YScGa, slab cut parallel to the (100) plane, ≈8-Å-thick layer with the outermost Ga substituted by Cd, indices in the ordered crystal's lattice basis; DFT (PBEsol); density of electronic states g(E) within roughly 0.2 eV on either side of the Fermi level: 1.488 states/eV per atom
Hf<sub>3</sub>NbS<sub>8</sub> [#164], point defect Br<sub>S</sub> (site 3 of 4), substituted fraction x = 1/24; optB88-vdW (remark: doubtful: it includes the strain energy of another functional's geometry); energy of substitution: 0.47 eV
Cd5STe4 [I-4m2], (100) surface, 9.0 Å film; MACE-MPA-0 (machine-learned potential); specific surface energy: 0.17 J m⁻²
Hf3Ti2W3C4 [P3m1]; r²SCAN+rVV10+SOC; density of electronic states g(E) within roughly 0.4 eV on either side of the Fermi level: 0.715 states/eV per atom
Sc<sub>3</sub>BiTe<sub>2</sub> [#71]; DFT (PBEsol) (remark: without LO-TO splitting); highest-frequency Γ mode without LO–TO splitting: 216 cm⁻¹
Pt12AgZn3 [P4/mmm], neutral Zn vacancy (site 2 of 2), 32-atom cell; N12; density of electronic states g(E) within roughly 0.4 eV on either side of the Fermi level: 0.814 states/eV per atom
Sc<sub>2</sub>O [#164], (11-20) surface, 8.0 Å thick; DFT (r2SCAN); mean nearest-neighbor separation: 2.125 angstrom; distance between the top and bottom atomic planes of the slab: 6.447 angstrom; minimum distance between any two atoms: 2.028 angstrom
La<sub>2</sub>Rh<sub>4</sub>AgAs<sub>3</sub> [#21], point defect Pd<sub>Rh</sub> (site 2 of 3), substituted fraction x = 1/12; hybrid DFT (HSE06); density of electronic states g(E) within roughly 0.4 eV on either side of the Fermi level: 0.376 states/eV per atom
beta-Al<sub>2</sub>TiO<sub>5</sub> [#63]; MACE-MPA-0 (machine-learned potential); V/N: 10.5 Å^3/atom
V4Mo [R-3m], (0001) surface, 17.4 Å film; hybrid DFT (HSE06); calculated E<sub>gap</sub>: 0.00 eV
wurtzite BeO, point defect Co<sub>Be</sub>, substituted fraction x = 1/36; mBEEF; calculated width of the largest electronic gap close to E<sub>F</sub>: 3.064 eV; calculated E<sub>LUMO</sub> − E<sub>HOMO</sub>: 2.558 eV [observed: undoped BeO (wurtzite, P63mc): band gap = 10.6 eV]
Co<sub>6</sub>Pd [#166]; DFT (PBEsol); density of electronic states g(E) within roughly 0.4 eV on either side of the Fermi level: 1.076 states/eV per atom; spin polarisation of the electronic states near the Fermi level: -62.22 %; maximum spin magnetic moment on a single atom: 1.761 Bohr magnetons
Hg3Zn2Te5 [C2], (100) surface, 15.0 Å film; hybrid DFT (HSE06); electron affinity χ: 4.17 eV
ordered RbAgCd<sub>0.5</sub>Hg<sub>0.5</sub>Se<sub>2</sub> [#21]; sX-LDA; calculated E<sub>gap</sub>: 1.03 eV
Na<sub>9</sub>TaV<sub>2</sub>Te<sub>12</sub> [#156]; PET-MAD-S 1.6 (machine-learned potential); bulk modulus: 22 GPa
Sc6MnAs2, (10-10) film, about 12 Å thick (on the ordered crystal's own axes), with La for the outermost Sc; PBEsol+DMFT; largest screened d-shell local moment in the paramagnetic phase: 0.223 Bohr magnetons; largest unscreened (instantaneous) d-shell local moment: 2.066 Bohr magnetons; mass enhancement factor: 1.043
SrAu<sub>5</sub>Zn [#119], (100) surface, 10.7 Å thick; DFT (r2SCAN); specific surface energy: 0.93 J m⁻²
Ge<sub>2</sub>TeS<sub>6</sub> [#12]; hybrid DFT (HSE06) (remark: doubtful: it includes the strain energy of another functional's geometry); E<sub>f</sub>: -0.04 eV/atom
Hf<sub>4</sub>TiCrC<sub>4</sub> [#12]; DFT (r2SCAN); length of lattice vector a: 15.21 angstrom; lattice constant b: 3.183 angstrom; c: 5.575 angstrom
NbSiC<sub>2</sub> [#31], (100) surface, 6.3 Å thick; HISS; calculated lowest direct bandgap: 0.803 eV
AuAsTe [C2/m]; PET-MAD-S 1.6 (machine-learned potential) (remark: without LO-TO splitting); highest-frequency Γ mode without LO–TO splitting: 195 cm⁻¹
Ti2Co2Cu [P4/mbm]; DFT (PBEsol); V/N: 12.7 Å^3/atom
BaLa<sub>2</sub>Co [#166], (11-20) surface, 4.0 Å thick; vdW-DF2; density of electronic states g(E) within roughly 0.2 eV on either side of the Fermi level: 1.375 states/eV per atom
KFeO2 [I-42d], Ag substituting for K, 1 in 8; hybrid DFT (HSE06); calculated width of the largest electronic gap close to E<sub>F</sub>: 3.691 eV; calculated E<sub>LUMO</sub> − E<sub>HOMO</sub>: 3.691 eV; total magnetization of the cell: 0.000 Bohr magnetons; maximum spin magnetic moment on a single atom: 3.869 Bohr magnetons
Ni<sub>2</sub>SnSb [#57]; DFT (r2SCAN); density of electronic states g(E) within roughly 0.4 eV on either side of the Fermi level: 0.471 states/eV per atom
TiMnCoGa [#216], neutral point defect Co<sub>Ti</sub>, 32-atom supercell; DFT (r2SCAN) (remark: doubtful); density of electronic states g(E) within roughly 0.4 eV on either side of the Fermi level: 0.646 states/eV per atom; spin polarisation of the electronic states near the Fermi level: -25.16 %; total magnetization of the cell: 37.92 Bohr magnetons; maximum spin magnetic moment on a single atom: 3.658 Bohr magnetons
MgSb<sub>2</sub>F<sub>8</sub>, neutral point defect V<sub>F</sub> (site 3 of 3) in a sheet, 33-atom supercell; DFT (r2SCAN); total magnetization of the cell: 1 Bohr magnetons; maximum spin magnetic moment on a single atom: 0.114 Bohr magnetons
Ba3LaAg4 [P4/mmm]; MACE-MPA-0 (machine-learned potential); lowest Γ-point phonon frequency excluding acoustic modes (imaginary reported as negative): 25.04 cm⁻¹
K2TlInAu4I8 [P222]; hybrid DFT (HSE06); mean separation ⟨d⟩ between indium and its 14 closest neighbors: 4.122 angstrom
DyPd2In(110) surface [Fm-3m], 4.7 Å film; SevenNet-0 (machine-learned potential); specific surface energy: 0.86 J m⁻²
Sr<sub>3</sub>Au<sub>4</sub>Cu<sub>2</sub> [#12], (001) surface, 8.4 Å thick; hybrid DFT (HSE06); calculated E<sub>gap</sub>: 0.00 eV
Sc<sub>3</sub>Ru<sub>3</sub>ZnGa<sub>8</sub> [#160], near pair; DFT (PBEsol) (remark: doubtful: the reference from which the result counts may be unsound); energy of the pair relative to the two isolated defects: 0.108 eV